Simulation summary

According to r2SCAN+rVV10, Pt2Sn3 (P21/m) (remark: doubtful: it includes the strain energy of another functional's geometry) has a total-energy difference E − E_P63/mmc of 72.92 meV atom⁻¹.
At the PBEsol level, infinite-layer SrCuO$_{2}$ (+1.5% axial strain in the [001] direction) shows an electronic density of states near the Fermi level (within about 0.2 eV) of 0.178 states/eV per atom, a mean Fermi velocity ⟨v$_{F}$⟩ of 6.752 10⁵ m/s, a strain energy of 1.268 meV atom⁻¹ and a uniaxial stress σ (positive in tension) of 2.370 GPa.
According to r2SCAN, Y$_{6}$In$_{3}$O$_{2}$ (yttrium indium oxide) (I4/mmm) has an a-axis length of 4.686 Å, a c-axis lattice parameter of 24.66 Å, a ρ$_{calc}$ of 5.580 g/cm³, an avg. NN distance r$_{NN}$ of 2.578 Å, a distance from indium to the closest atom in its first coordination shell of 3.141 Å and a largest In–ligand distance in the first coordination shell of 3.794 Å.
According to HSE06, PbMoF$_{6}$ (lead molybdenum fluoride) (P312) (+1.5% axial strain in the [0001] direction) has an avg. transverse strain ε$_{T}$ of -0.807 %.
At the r2SCAN-L level, V2ReS6 (Cm, monoclinic) (+1.5% uniaxial deformation along [010]) shows an electronic density of states near the Fermi level (within about 0.2 eV) of 0.443 states/eV per atom.
At the PBEsol level, Cu4Cd3GeBi4 (P-43m) shows a formation energy per atom of 0.10 eV/atom.
According to PBEsol, double perovskite Ba$_{2}$YSbO$_{6}$ has a calculated bandgap energy of 3.99 eV.
At the r2SCAN0 level, CsNbN$_{2}$ (cesium niobium nitride) (Fd$\bar{3}$m) shows a calculated E$_{g}$ (direct) of 3.563 eV and a median photon energy of the optical transitions of 6.854 eV.
At the PET-OMAD-S (machine-learned potential) level, Y$_{2}$NiPdAs$_{2}$ (yttrium nickel palladium arsenide) (Pmc2$_{1}$) (+1.6% axial strain in the [010] direction) shows a strain energy of 2.115 meV atom⁻¹ and a uniaxial stress σ (positive in tension) of 2.229 GPa.
According to r2SCAN, MgVN$_{2}$ (magnesium vanadium nitride) (R$\bar{3}$m) (in the ferromagnetic phase) (remark: doubtful) has a mean atomic volume of 9.2 Å³/atom.
At the evGW0+BSE level, caesium hexafluorosilicate (Fm$\bar{3}$m) shows an electron–hole binding energy of the lowest direct excitonic state of 1.685 eV and a n(589 nm) with excitonic effects of 1.406. Experimentally, it has a refractive index of 1.39 (at 589.3 nm).
At the PBEsol+DMFT level, CsCl-type cobalt monosilicide (Pm$\bar{3}$m) shows a largest long-lived d-shell local moment in the paramagnetic state of 0.264 μ_B, a largest instantaneous d-shell moment m$_{inst}$ of 1.314 μ_B and a quasiparticle mass renormalization of 1.443.